Computed values

Crystal	Symmetry	Functional	Result	experiment
PbZnSe2	P-4m2	DFT (PBEsol)	volume 29.6 Å^3/atom	-
rock-salt CsI	-	GW (G₀W₀@PBE)	calculated E_gap 6.23 eV	CsI (Pm-3m): band gap 6.2 eV
SnPdMgLi	No. 216	DFT (PBEsol)	heat of formation -0.62 eV per atom	-
ordered Sc0.5In0.5N	No. 166	DFT (PBE)	electron effective mass m* 0.72 mₑ	-